Calculated properties

| Formula | Space group | Method | Result | experiment |
|---|---|---|---|---|
| monoclinic Pb3O2(SO4) | P2_1/m, no. 11 | r²SCAN | non-SOC r2SCAN band gap 3.29 eV | - |
| orthorhombic Eu5In2Sb6 | Pbam, no. 55 | r2SCAN+rVV10 | formation enthalpy -1.00 eV/atom | - |
| monoclinic Y4RhSnGe4 | C2/m, no. 12 | r²SCAN | cell volume per atom 21.7 Å^3/atom | - |
| Ti6Fe5Cu | Immm | r²SCAN | average Bader charge of Ti 1.22 e; average Bader charge of Fe -1.24 e; average Bader charge of Cu -1.14 e | - |
| tetragonal CsGaH4 | P4_2/nmc, no. 137 | r²SCAN | principal component of the electric field gradient at the cesium site -0.67 ×10²¹ V/m²; (Vxx − Vyy)/Vzz at the Cs site 0.00; abs(CQ) for Cs 0.055 MHz; highest-frequency Cs NQR line 0.012 MHz; principal component of the electric field gradient at the gallium site -0.062 ×10²¹ V/m²; (Vxx − Vyy)/Vzz at the Ga site 0.00 | - |
| aragonite CaCO3 | - | r²SCAN | cell volume per atom 11.2 Å^3/atom | volume = 11.35 Å³/atom (diffraction) |
| monoclinic Rb2K3NaI6 | C2/m, no. 12 | r2SCAN+rVV10 | distance to the convex hull 15 meV per atom; E_coh 2.84 eV/atom; D_calc 3.44 g/cm^3; ΔHf (incl. SOC) -1.633 eV/atom | - |
| W7Cr | R-3m | r²SCAN | volume-normalized absorption cross section of a small nanosphere in water (400–700 nm) 10 μm²/μm³; volume-normalized absorption cross section of a small nanosphere in water (700–1350 nm) 4.9 μm²/μm³ | - |